Computed values

GGA-PBE run on Pd [Fm-3m] finished: elastic constant C44 = 67.42 GPa, Poisson's ratio (Hill) = 0.388, longitudinal wave speed cL in a polycrystal = 4.438 km/s, polycrystalline transverse sound velocity = 1.898 km/s, ΘD (elastic) = 257.8 K; vs lab value: C44 71.2 GPa (single crystal), Poisson's ratio 0.39 (polycrystal, 295 K), longitudinal speed of sound 4.68 km/s, transverse speed of sound 1900 m/s, or 1.9 km/s (fcc), Debye temperature 275 K (fcc, calorimetric, approximate)
PBEsol0 run on Mg2 O6 Ti1 Zr1 [R3] finished: computed minimum direct band gap = 6.329 eV
GGA-PBE run on Cd4SnSiO8 [F-43m] finished: crystallographic density Dx = 6.421 g/cm3, mean NN distance = 1.965 Å, a = 9.083 Å, mean distance d_avg of the 6 nearest atoms from the Cd site = 2.352 Å
PBEsol+U run on LiLaVO4 [P4/nmm], no spin finished: relative energy vs. FM start = 482.8 meV per V atom
PET-MAD-S 1.6 (machine-learned potential) run on Bi2 Ge1 Te4 [R-3m] finished: formation enthalpy = 0.01 eV per atom; vs lab value: formation enthalpy -114 kJ/mol
GGA-PBEsol run on γ-CuI finished: a = 5.943 Å, crystallographic density Dx = 6.027 g/cm3, mean NN distance = 2.573 Å; vs lab value: a = 6.047 Å (zinc blende), density 5.62 g/cm³ (288 to 298 K)
optB88-vdW run on ScInGaN3 [Imm2], +1.2% biaxial strain in the (001) plane finished: elastic strain energy = 1.788 meV atom⁻¹, average in-plane normal stress (+ tensile, − compressive) = 1.666 GPa
PET-OMat-S (machine-learned potential) run on α-FeSi2, +1.5% uniaxial strain parallel to [100] finished: lowest ω_opt(Γ) (< 0 if imaginary) = 210.7 cm-1
MACE-MPA-0 (machine-learned potential) run on ScC2 [P6/mmm] (remark: doubtful: it relaxed to a cell whose proportions differ from the given one's by over 8%) finished: atomic volume = 8.1 Å^3/atom
rVV10 run on As4 S1 Sb2 Te8 [C2/m] finished: formation enthalpy = -0.04 eV per atom
DFT-LDA run on Pt1 Te1 [R-3m], +3% uniaxial strain parallel to [1-100] finished: near-Fermi-level density of states (DOS, window half-width ≈ 0.2 eV) = 0.496 states/eV per atom, Fermi velocity averaged over the Fermi surface = 7.720 10⁵ m/s, elastic strain energy = 5.170 meV atom⁻¹, applied uniaxial stress (σ > 0 for tension) = 2.430 GPa
optB88-vdW run on PbZnSe2 [P3m1] finished: me* = 0.36 m_0